TeO2 [Pnma] / HSE06 / calculated smallest valence-to-conduction band separation at the same k-point 3.32 eV [experimental value: TeO2 (alpha-TeO2 (paratellurite), P41212): smallest direct gap 3.79 eV (powder, diffuse reflectance spectroscopy)]
tetragonal NaMnSb [P4/nmm] / r²SCAN+rVV10 / current spin polarization P (maximized over direction) 0.0 % / maximal altermagnetic spin-splitting energy 0.00 eV / mean altermagnetic band splitting 0.000 eV